Experiment gives CdTe (F-43m) a volume of 34.01 Å³/atom (diffraction). Within DFT-LDA, wurtzite CdTe (P63mc) is found to have a V/N of 33.1 Å³/atom.

SrBaHfVO6 (F-43m) (non-spin-polarized) was studied in DFT-LDA (remark: doubtful: it includes the strain energy of another functional's geometry), where its total energy referenced to the ferromagnetically initialised calculation equals -12.49 meV per V atom.

SbAsSe4 (P-1) was studied in HSE06+D3, where its D_calc equals 4.891 g/cm³, its avg. NN distance r_NN equals 2.427 Å, its cell parameter a equals 5.891 Å, its unit-cell parameter b equals 8.231 Å, its lattice constant c equals 8.139 Å and its average As-site bond length (5 nearest neighbors) equals 2.779 Å.

As4Te5 (P21/m) (at 1 GPa) was studied in r2SCAN+D3(BJ), where its computed bandgap energy equals 0.65 eV.

Within mBJ, CsRb2MnO4 (I-4) (same cell size and shape as CsRb2ReO4) is found to have a computed bandgap energy of 3.08 eV.

Within vdW-DF2, MgCdNi4Ga2 (Cmmm) is found to have a formation enthalpy of -0.14 eV atom⁻¹.

Sc3Cu4 (I4/mmm) was studied in MACE-MPA-0 (machine-learned potential), where its VRH shear modulus G equals 40.63 GPa, its Hill Young's modulus E_H equals 104.1 GPa, its elastic modulus C11 equals 112.9 GPa, its elastic modulus C12 equals 67.95 GPa, its elastic modulus C13 equals 58.78 GPa and its elastic modulus C33 equals 117.7 GPa.

MgZn5S6 (C222) was studied in PET-MAD-S 1.6 (machine-learned potential), where its V/N equals 20.1 Å³/atom.

La2SnBr2 (R-3m) was studied in TPSS (remark: doubtful: the gap is so narrow that the bands may be inverted), where its effective mass of electrons equals 0.30 mₑ.

CuGaTeS (Cc) (under biaxial strain of +1% in the (001) plane) was studied in DFT (PBEsol), where its V/N equals 22.4 Å³/atom.

Within DFT-LDA, Hf3Fe (P4/mmm) (remark: doubtful: it includes the strain energy of another functional's geometry) is found to have a formation enthalpy of -0.11 eV atom⁻¹.

Within DFT (r2SCAN), FeRhPt (P4/nmm) (remark: doubtful: it includes the strain energy of another functional's geometry) is found to have a formation enthalpy of -0.14 eV atom⁻¹.

Within DFT (PBEsol), RePd2Co (I4/mmm) is found to have a V/N of 13.2 Å³/atom.

Within GW (G₀W₀@HSE06), PbSn2S3 (P-3m1) (same cell size and shape as PbSn2Se3) is found to have a computed bandgap energy of 0.57 eV.

In the lab, PbP2O6 (amorphous) at ambient pressure shows a density of 5 g/cm³ (melt-quenched glass). PbP2O6 (P-31m) (at 7.5 gigapascals) was studied in DFT (PBEsol), where its cell parameter a equals 4.522 Å, its lattice constant c equals 5.405 Å, its D_calc equals 6.335 g/cm³, its avg. NN distance r_NN equals 1.785 Å and its average P-site bond length (6 nearest neighbors) equals 1.700 Å.

Within HISS, Mn2FePtNi8 (Cm) is found to have a computed bandgap energy of 0.00 eV.

Within DFT (PBEsol), Cd2GeSe4 (Ama2) (remark: doubtful: it relaxed to a cell whose proportions differ from the given one's by over 8%) is found to have a V/N of 26.7 Å³/atom.

Within mBEEF, MnSn6 (Cmcm) is found to have an average DOS within approximately ±0.4 eV of the Fermi level of 0.542 states/eV per atom, a spin polarisation in the vicinity of the Fermi level of -9.92 % and a maximum spin magnetic moment on a single atom of 3.780 μ_B.

Ba2PdS (Imma) was studied in hybrid DFT (HSE06), where its V/N equals 33.8 Å³/atom.

Within DFT (r2SCAN), Ba5V5O14 (P-3m1) (at 8 GPa) is found to have a total magnetic moment per atom of 0.29 Bohr magnetons per atom.

Within PET-OMat-S (machine-learned potential), 6H-ZnS (P63mc) (-2% biaxial strain in the (10-10) plane) is found to have a ΔE vs. the undeformed cell of 6.682 meV atom⁻¹ and a half-trace of the in-plane stress tensor (compression negative) of -2.667 GPa.

hexagonal ZrO (under biaxial strain of +1.5% in the (0001) plane) was studied in PET-MAD-S 1.6 (machine-learned potential), where its ΔE vs. the undeformed cell equals 6.387 meV atom⁻¹ and its half-trace of the in-plane stress tensor (compression negative) equals 5.183 GPa.

Within r2SCAN+rVV10, Ta2MnS2Se4 (P3m1) (remark: doubtful: the cells may be in different spin or electronic states, so their differences needn't come from the stated change) is found to have a V/N of 21.7 Å³/atom.

TaRuCu2 (Pmmn) was studied in DFT (PBEsol), where its V/N equals 13.4 Å³/atom.